With PBE, we obtain for cubic HfO2 [Fm-3m] a bulk elastic modulus of 255 GPa. When HfO2 (PbCl2 type, Pnma) is measured, the bulk modulus is 340 GPa.
With LDA, we obtain for ζ′-SnAu5 a mean atomic volume of 17 Å^3/atom. As measured, SnAu5 (R32) has a volume of 17.88 Å³/atom (diffraction).
With HSE06, we obtain for Hf2SnSrO6 [P4/mmm] (at p = 2 GPa) a calculated smallest valence-to-conduction band gap at the same k-point of 4.127 eV.
Calculations on NaBrF [I4/mmm] with GW (G0W0 from PBE) yield a calculated energy band gap of 3.4 eV.
With rVV10, we obtain for VNbS4 [P-6m2] a near-Fermi-level density of states (DOS, window half-width ≈ 0.2 eV) of 0.591 states/eV per atom and a maximum atom-resolved spin moment of 0.813 μB.
Calculations on ZnMn2Ni [P4/mmm] with PBEsol yield a bulk elastic modulus of 147 GPa.
Calculations on CuAu2Pd2Co [Pm] (under biaxial strain of -2% in the (001) plane) with PET-OMat-S (machine-learned potential) yield a strain energy per atom of 9.749 meV per atom and a mean biaxial stress (tension positive) of -5.491 GPa.
Calculations on WAlN2 [P-3m1] with PET-OMat-S (machine-learned potential) yield a shear modulus (VRH average) of 198.6 GPa, an aggregate Young's modulus Y (VRH) of 490.8 GPa, an elastic stiffness c11 of 558.1 GPa, an elastic stiffness c12 of 177.7 GPa, an elastic stiffness c13 of 150.4 GPa and an elastic stiffness c33 of 722.5 GPa.
Calculations on cubic SZO with PBEsol yield an average electron effective mass of 0.49 m_0.
With LDA (VWN), we obtain for ordered ZnS0.6Se0.2Te0.2 [Imm2] (under biaxial strain of -1.5% in the (001) plane) a calculated energy band gap of 0.8 eV.
With PBE+U, we obtain for Gd2Ge3N4O3 [P-421m] a mean atomic volume of 14 Å^3/atom.
With PBE, we obtain for HfTiN [Pmn21] (+2.4% uniaxial strain along [010]) a mean atomic volume of 14 Å^3/atom.
With PBEsol, we obtain for GeSi2 [C2/m] (under biaxial strain of -3% in the (001) plane) a cell length a of 19.64 Å, a b-axis lattice constant of 3.783 Å, a cell length c of 6.820 Å, a crystallographic density Dx of 3.562 g cm⁻³, a nearest-neighbor distance averaged over all atoms of 2.331 Å and a smallest first-neighbour distance of germanium of 2.356 Å.
Calculations on ordered Sn0.5Ge0.5 [P63/mmc] (at p = 6 GPa) with PBEsol yield a mean atomic volume of 22 Å^3/atom.
With PET-MAD-S 1.6 (machine-learned potential), we obtain for MoZrN2 [C2/m] (under biaxial strain of -1.6% in the (001) plane) a strain energy per atom of 6.891 meV per atom and a mean biaxial stress (tension positive) of -6.322 GPa.
With HSE06@PBE, we obtain for AlBaBO3F2 [P-62c] (uniaxial ε_[0001] = +1.5%, ε⊥ = 0) a calculated energy band gap of 8.2 eV. As measured, unstrained AlBaBO3F2 (P-62c) has an optical gap of 7.52 eV (UV absorption edge).